According to r²SCAN, the InGaAsBi (11-20) surface (space group R3m) (6.6-Å-thick slab) has an ionization potential of 4.6 eV.

According to PBE+D3(BJ), GeCrTe3 (space group R-3) has a lattice constant a of 6.820 Å, a lattice constant c of 19.73 Å, a density of 6.361 g/cm³, a mean distance to the nearest neighbour of 2.590 Å and a mean spacing of the layers of 6.577 Å. In experiments on it, a = 6.829, c = 20.58 Å (powder X-ray diffraction) and the density is 6.091 g/cm³ (trigonal, 293 K, calculated from X-ray cell).

According to GGA-PBE, the (010) surface of Ru2CoNi3Al6 (space group Cmmm) (6.2 Å film) has a work function of 4.8 eV.

According to MACE-MPA-0+D3(BJ) (machine-learned potential), the In3P2As (11-20) surface (space group P3m1) (8.3-Å-thick slab) has a surface energy of 0.7 J/m².

At the GGA-PBEsol level, tantalum pentoxide (space group Pmmn) shows a theoretical band gap of 2.0 eV. Experiment gives Ta2O5 (phase not stated) a band gap of 3.9 eV.

According to GGA-PBEsol, Pb4Pt (space group Ccce) has a lattice constant a of 6.676 Å, a lattice constant b of 12.12 Å, a lattice constant c of 6.671 Å, a density of 12.60 g/cm³, a mean distance to the nearest neighbour of 2.881 Å and a mean distance from Pt to its 8 nearest neighbours of 2.891 Å.

At the r²SCAN level, the zinc-blende hafnium carbide (110) surface (8.8-Å-thick slab) shows an ionization potential of 3.1 eV.

According to MACE-MPA-0 (machine-learned potential), cadmium oxide (space group F-43m) has a volume of 17 Å³ per atom. When CdO (Fm-3m) is measured, the volume is 12.95 Å³/atom (diffraction).

At the GLLB-SC level, perovskite barium zirconium sulfide shows a theoretical smallest direct gap of 2.323 eV. In the lab, it shows a band gap of 1.94 eV (powder).

According to PBE+D3(BJ), P at the Te position (PTe) in ordered WSe1.5Te0.5 (space group P3m1) (site fraction 1/4) has a lattice constant a of 3.319 Å, a lattice constant c of 12.90 Å, a mean distance from the doped site to its 3 nearest neighbours of 2.423 Å and a change in volume per atom of -1.846 %.

At the r²SCAN level, a neutral Al vacancy (VAl) in AlRu3 (space group Fm-3m) (supercell of 32 atoms) shows a density of states within about 0.4 eV of the Fermi level of 1.086 states/eV per atom.

According to GGA-PBE, a sheet of Hf3Se2S4 (remark: doubtful: it includes the strain energy of another functional's geometry) has an energy of mixing from HfSe2 and HfS2 as such sheets of -0.491 meV/atom.

According to r2SCAN+D4, the MgCaLi4Si2 (11-20) surface (space group R3m) (11.2-Å-thick slab) (remark: doubtful: it includes the strain energy of another functional's geometry) has a surface energy of 0.8 J/m².

According to GGA-PBE, a sheet of WMoTe4 has an electron affinity of 3.5 eV.

According to GGA-PBE, Sn2Si3C5 (space group P3m1) has a formation energy of 0.3 eV per atom.

According to PBEsol+D3(BJ), the SnGe2 (10-11) surface (space group P-3m1) (slab thickness 10.3 Å, H-passivated) has an ionization potential of 4.4 eV.

At the MACE-MPA-0+D3(BJ) (machine-learned potential) level, aluminum niobate (space group Pnc2) shows a shear modulus (Hill average) of 72.13 GPa and a Young's modulus (Hill average) of 191.0 GPa.

At the r2SCAN+rVV10 level, I at the S position (IS) (site 3 of 4) in TiZrSe2S2 (space group P3m1) (site fraction 1/12) shows a density of states within about 0.4 eV of the Fermi level of 0.239 states/eV per atom.

At the GGA-PBE level, the AlCu3 (100) surface (space group Pmmn) (6.4-Å-thick slab) shows a mean distance to the nearest neighbour of 2.597 Å, a distance between the film's outermost nuclei of 4.363 Å and a shortest distance between two atoms of 2.579 Å.

According to GGA-PBEsol, Ge substituting for As in FeAs2 (space group Pnnm) (1 in 16) has a lattice constant a of 5.284 Å, a lattice constant b of 5.924 Å, a lattice constant c of 2.842 Å, a mean distance from the doped site to its 4 nearest neighbours of 2.426 Å and a change in volume per atom of 0.269 %.

At the GGA-PBEsol level, the BiLuLi2S4 (010) surface (space group C2/m) (5.8-Å-thick slab) shows an ionization potential of 4.8 eV.

According to revPBE, the CuPt-ordered InAs0.5Sb0.5 (11-20) surface (9.1-Å-thick slab) has an electron affinity of 3.9 eV.

According to GGA-PBEsol, the corundum-type gallium oxide (0001) surface (9.0-Å-thick slab) has a theoretical band gap of 2.9 eV. In experiments on bulk Ga2O3 (α, corundum, R-3c), the band gap is 5.1 eV.

At the PBE+rVV10L level, the lithium indium oxide (100) surface (space group I4_1/amd) (8.7-Å-thick slab) shows a theoretical smallest direct gap of 2.039 eV.